First-principles data

Ga2IBr [C2/m], -0.8% biaxial strain in the (001) plane / HSE06+D3 / cell volume per atom: 35 Å^3/atom
UCu2Si2 [I4/mmm] / SevenNet-l3i5 (machine-learned potential) / cell volume per atom: 15 Å^3/atom; vs experimental value: volume = 15.75 Å³/atom (diffraction)
P2Pt10SnTi [I4/mmm] / DFT-PBEsol / cell volume per atom: 15 Å^3/atom
Po3AsP [P2/c], +0.75% biaxial strain in the (100) plane / SCAN+rVV10 / cell volume per atom: 28 Å^3/atom
Cu2CrCl6 [R3] / r2SCAN+D3(BJ) / cell volume per atom: 21 Å^3/atom
BiO6Sr3 [R-3] / DFT (LDA) / cell volume per atom: 16 Å^3/atom
Al6As3GaSb4 [R3m], (0001) biaxial strain, ε = +3% / DFT-r2SCAN / cell volume per atom: 28 Å^3/atom
Mg3LaY2Ag3 [Amm2] / DFT-r2SCAN / cell volume per atom: 24 Å^3/atom
tetradymite-type Bi2SeTe2 / HSE06+D3 / cell volume per atom: 33 Å^3/atom
Hf2RuTi [P4/mmm], (001) biaxial strain, ε = +1.5% / DFT-PBEsol / cell volume per atom: 18 Å^3/atom
Cu2GaInO4 [P-3m1] / SevenNet-l3i5 (machine-learned potential) / cell volume per atom: 13 Å^3/atom
AcFeH6Li [P3m1] / DFT-r2SCAN / cell volume per atom: 10 Å^3/atom